First-principles data

| Crystal | Space group | System | Functional | Cell volume per atom [Å³ per atom] | experimental value |
|---|---|---|---|---|---|
| Sn4PbGe5 (tin lead germanide) | R3m, rhombohedral | - | GFN1-xTB (tight binding) | 29.3 | - |
| L12 Au3Ni | - | pressurized to 8 GPa | PET-OMat-S (machine-learned potential) | 15.4 | - |
| TmMn4P2 (thulium manganese phosphide) | P42/mnm, tetragonal | - | PBE | 12.7 | - |
| NiAgIn4 | I422 | +0.5% biaxial strain in the (001) plane | PBE | 21.2 | - |
| HgPbSTe | P4/mmm, tetragonal | pressurized to 1.5 GPa | PET-OMat-S (machine-learned potential) | 27.9 | - |
| ScInAlN3 (scandium indium aluminum nitride) | Cm, monoclinic | - | PET-OMAD-S (machine-learned potential) | 13.2 | - |
| NaMgBO3 | C2/c, monoclinic | - | r2SCAN | 9.9 | volume = 10.02 Å³/atom (295 K, diffraction) |
| ordered HgS0.4Se0.6 | I-4m2, tetragonal | - | optB86b-vdW | 28.5 | - |
| TaTi3Si4 (tantalum titanium silicide) | Pmmm, orthorhombic | pressurized to 1.5 GPa | PET-MAD-S 1.6 (machine-learned potential) | 14.6 | - |
| ordered Ga0.5Al0.5Sb | R3m, rhombohedral | - | PET-OMAD-S (machine-learned potential) | 28.8 | - |
| FeMo2 intermetallic | P-3m1, trigonal | P-3m1 ordering, 67% unlike pairs | MS2 | 14.1 | - |
| PbSnSTe | P4/mmm, tetragonal | pressurized to 2 GPa | PW91 | 29.4 | - |
| Fe2PtNi9 intermetallic | P4/mmm, tetragonal | - | EAM (force field) | 11.2 | - |
| ordered W0.25Mo0.75N | P-6m2, hexagonal | - | PBEsol | 9.9 | - |
| ordered Mg0.2Zn0.8O | P3m1, trigonal | - | PET-OMat-S (machine-learned potential) | 12.4 | - |
| In3AlAs4 | Cm | - | r2SCAN | 26.9 | - |
| Mg2AsCl | P3m1 | - | r²SCAN+D3(BJ) | 22.5 | - |
| Cu2O (copper oxide) | Pn-3m, cubic | -1.2% biaxial strain parallel to (001) | PBEsol | 12.7 | unstrained Cu2O (Pn-3m): volume = 12.97 Å³/atom (diffraction) |
| TaAs2 (tantalum arsenide) | C2/m, monoclinic | - | PET-OMat-S (machine-learned potential) | 18.4 | - |
| ordered Cd0.5Hg0.5I2 | P-4m2, tetragonal | -2.25% biaxial strain parallel to (001) | MACE-MPA-0+D3(BJ) (machine-learned potential) | 39.3 | - |
| AgSn | P-6m2 | - | MACE-MPA-0 (machine-learned potential) | 22.7 | - |
| SnZr3Ge4 (tin zirconium germanide) | P-43m, cubic | - | MACE-MPA-0 (machine-learned potential) | 29.5 | - |
| AgBi2S3Br | P21/m, monoclinic | uniaxial strain ε = +2.4% along [100] | SevenNet-0 (machine-learned potential) | 25.0 | - |
| InGaPAs | R3m, rhombohedral | - | PBEsol | 24.2 | - |